Calculated properties

Compound, Space group, System, Functional, Remark, Result, expt.
BiSbO4, Cmmm, at 12 GPa, PBEsol, without LO-TO splitting, highest-frequency Γ mode without LO–TO splitting 760 cm⁻¹, "BiSbO4 (C2/c) at ambient pressure: highest zone-centre phonon = 783 cm⁻¹ (powder, Raman)"
NaVSeS, P-6m2, -, LDA, doubtful: the gap is so narrow that the bands may be inverted, hole eff. mass (directional harmonic avg.) 0.974 m₀, -